Simulation summary

Q: What does PBE0@PBE give for Ga8P3As3Sb2 in No. 6 (remark: doubtful: a single step from semilocal orbitals may not be sound here)?
A: The calculated lowest direct band-gap energy E_dir is 1.481 eV.

Task: estimate the r²SCANh result for BaSr2MgGe2O8 in P-3m1 (-3% biaxial strain in the (0001) plane).
Answer: calculated lowest direct band-gap energy E_dir 5.451 eV

Task: estimate the SCAN result for ilmenite NaBiO3 (pressure: 3 GPa).
Answer: calculated lowest direct band-gap energy E_dir 1.594 eV

Task: estimate the PBE result for Hf2ZrTiO8 in P-42m (-1% biaxial strain in the (001) plane).
Answer: calculated lowest direct band-gap energy E_dir 3.522 eV

Task: estimate the PBEsol result for Pb2SiN2Cl2 in No. 12 (pressure: 2 GPa).
Answer: calculated lowest direct band-gap energy E_dir 2.467 eV

In experiments on unstrained ZnSnO3 (R-3), the band gap is 3.7 eV (powder, optical absorption).
Q: What does HSE06@PBE give for ZnSnO3 in No. 155 ((0001)-plane biaxial strain: -1.2%)?
A: The calculated lowest direct band-gap energy E_dir is 2.862 eV.

In experiments on BN (hexagonal (layered), P63/mmc), the smallest direct gap is 6.42 eV (film, 300 K, photocurrent excitation spectroscopy).
Q: What does HSE06@PBE give for h-BN in P63/mmc (-0.5% biaxial strain in the (0001) plane)?
A: The calculated lowest direct band-gap energy E_dir is 4.882 eV.

As measured, HfO2 (phase not stated) has a smallest direct gap of 5.9 eV.
Q: What does PBE+D3(BJ) give for c-HfO2?
A: The calculated lowest direct band-gap energy E_dir is 3.784 eV.

Q: What does PBEsol give for Be2C in Fm-3m (+3% uniaxial strain along [110], other dimensions held)?
A: The calculated lowest direct band-gap energy E_dir is 3.749 eV.

Q: What does PBE give for Pb2HfTiO6 in Pmm2 (+2.4% biaxial strain in the (100) plane)?
A: The calculated lowest direct band-gap energy E_dir is 2.424 eV.

Q: What does PBEsol give for Sn5S4Se6 in No. 164?
A: The calculated lowest direct band-gap energy E_dir is 0.652 eV.

When MgZnO2 (alloy, P63mc) is measured, the band gap is 4.5 eV (film).
Task: estimate the GW (G₀W₀@PBE) result for MgZnO2 in No. 156 ((0001)-plane biaxial strain: -1.5%).
Answer: calculated lowest direct band-gap energy E_dir 3.590 eV

Measurements on AlN (P63mc) find a band gap of 6.1 eV.
Q: What does r2SCAN give for wurtzite AlN in P63mc?
A: The calculated lowest direct band-gap energy E_dir is 4.932 eV.

Q: What does PBE give for Ag2Li3Cl4Br in R3m?
A: The calculated lowest direct band-gap energy E_dir is 1.878 eV.

Experiment gives BiSI (Pnma) a smallest direct gap of 1.63 eV (room-temperature photoluminescence peak).
Task: estimate the PBE+D3(BJ) result for demicheleite-(I) (BiSI).
Answer: calculated lowest direct band-gap energy E_dir 1.754 eV

Q: What does HSE06@PBE give for PbGeO2 in No. 8 (in the SnGeO2 lattice)?
A: The calculated lowest direct band-gap energy E_dir is 2.477 eV.

Experiment gives AgBr (phase not stated) at ambient pressure a smallest direct gap of 4.44 eV (4.2 K, exciton peak plus binding energy, optical absorption).
Q: What does r2SCAN give for bromargyrite (AgBr) (pressure: 1 GPa)?
A: The calculated lowest direct band-gap energy E_dir is 3.259 eV.

Task: estimate the r2SCAN result for GaYN2 in No. 156.
Answer: calculated lowest direct band-gap energy E_dir 1.461 eV

Experiment gives unstrained MgSiO3 (enstatite, Pbca) a band gap of 8.8 eV (300 K, normal-incidence specular reflectance).
Task: estimate the PBE0 result for high-temperature clinoenstatite (MgSiO3) in No. 15 ((001)-plane biaxial strain: +1.5%).
Answer: calculated lowest direct band-gap energy E_dir 7.464 eV

Task: estimate the HSE06@PBE result for BaSrZr2O6 in No. 123 ((110)-plane biaxial strain: -1.6%).
Answer: calculated lowest direct band-gap energy E_dir 5.299 eV

In the lab, CdTe (cubic, F-43m) shows a band gap of 1.45 eV.
Task: estimate the PBE+D3(BJ) result for CdTe in No. 180.
Answer: calculated lowest direct band-gap energy E_dir 0.245 eV

When unstrained InN (P63mc) is measured, the band gap is 0.69 eV.
Task: estimate the revPBE result for rock-salt InN in Fm-3m (on the lattice of ScN).
Answer: calculated lowest direct band-gap energy E_dir 2.074 eV

Q: What does HSE06@PBE give for Zn2SSe in P-4m2?
A: The calculated lowest direct band-gap energy E_dir is 2.503 eV.

When unstrained Sb2O3 (orthorhombic, Pccn) is measured, the optical gap is 3.3 eV.
Q: What does PBE+D4 give for Sb2O3 in No. 43 (in the Au2O3 lattice)?
A: The calculated lowest direct band-gap energy E_dir is 0.938 eV.